First-principles data

We ran optB88-vdW on NaAuTe (P63/mmc) and found that its volume per atom is 27.6 Å^3/atom. In the lab, NaAuTe (P63/mmc) shows a volume of 25.54 Å³/atom (diffraction).

We ran PBE+D3(BJ) on InB5N6 (P-6m2) and found that its volume per atom is 11.3 Å^3/atom.

We ran PET-MAD-S 1.6 (machine-learned potential) on InNbCGe (R3m) (remark: doubtful: it relaxed to a cell whose proportions differ from the given one's by over 8%) and found that its volume per atom is 19.3 Å^3/atom.

We ran PBEsol on ordered Zr0.25Ti0.75O2 (P2/m) (-1% (010) biaxial strain) and found that its volume per atom is 10.8 Å^3/atom.

We ran rigid-ion Morse (force field) on ordered Sn0.5Ge0.5O2 (P2/c) (-2% (001) biaxial strain) and found that its volume per atom is 10.3 Å^3/atom.

We ran SevenNet-l3i5 (machine-learned potential) on FeSi-type CoGe and found that its volume per atom is 12.5 Å^3/atom.

When GeCrTe3 (R-3) is calculated with SevenNet-l3i5+D3(BJ) (machine-learned potential), the volume per atom is 27.0 Å^3/atom. When it is measured, the volume is 27.36 Å³/atom (270 K, diffraction).

When ordered PbS0.5Te0.5 (R-3m) (-0.5% (11-20) biaxial strain) is calculated with PBEsol, the volume per atom is 29.1 Å^3/atom.

We ran LDA on PbAl2TiO6 (R32) (under 6 GPa) and found that its volume per atom is 9.6 Å^3/atom.

When MgNiFe4O8 (R3m) (-1.6% (0001) biaxial strain) is calculated with MACE-MPA-0 (machine-learned potential) (remark: not the ground state), the volume per atom is 11.0 Å^3/atom.

We ran PBEsol on AlIn2Ga3As6 (P31m) and found that its volume per atom is 24.5 Å^3/atom.

When BaTaO3 (Pm-3m) is calculated with PBEsol, the volume per atom is 13.5 Å^3/atom.

When SnI2 (R-3m) is calculated with r2SCAN+rVV10, the volume per atom is 40.7 Å^3/atom.

When Heusler Co2MnGa (Fm-3m) is calculated with r2SCAN, the volume per atom is 11.4 Å^3/atom.

When Zr4Nb2CN5 (Pm) (+1% (100) biaxial strain) is calculated with SevenNet-l3i5 (machine-learned potential), the volume per atom is 12.1 Å^3/atom.

When CoZrO3 (R3c) is calculated with PBE (remark: doubtful), the volume per atom is 11.7 Å^3/atom.

We ran MACE-MPA-0 (machine-learned potential) on ScMn2Sb2 (P-3m1) (+1.2% (0001) biaxial strain) and found that its volume per atom is 22.3 Å^3/atom.

When Ta2Nb5VN8 (P3m1) (under 3 GPa) is calculated with PET-MAD-S 1.6 (machine-learned potential), the volume per atom is 12.5 Å^3/atom.

We ran PBEsol on LaYAl2O6 (I-42m) and found that its volume per atom is 10.4 Å^3/atom.

When ordered SnReSe0.5Te3.5 (P3m1) is calculated with rVV10, the volume per atom is 28.9 Å^3/atom.

When SmOCl (P4/nmm) is calculated with PET-OMat-S (machine-learned potential), the volume per atom is 18.2 Å^3/atom. As measured, SmOCl (P4/nmm) has a volume of 17.76 Å³/atom (diffraction).

When ordered Mg2Sn0.5Si0.5O4 (F-43m) is calculated with SevenNet-0+D3(BJ) (machine-learned potential), the volume per atom is 10.5 Å^3/atom.

When B31 NiSi (under 3 GPa) is calculated with PBEsol, the volume per atom is 11.6 Å^3/atom. Measurements on NiSi (Pnma) at ambient pressure find a volume of 12.10 Å³/atom (diffraction).

When Sc2GeSiO7 (Cm) is calculated with PBEsol, the volume per atom is 11.9 Å^3/atom.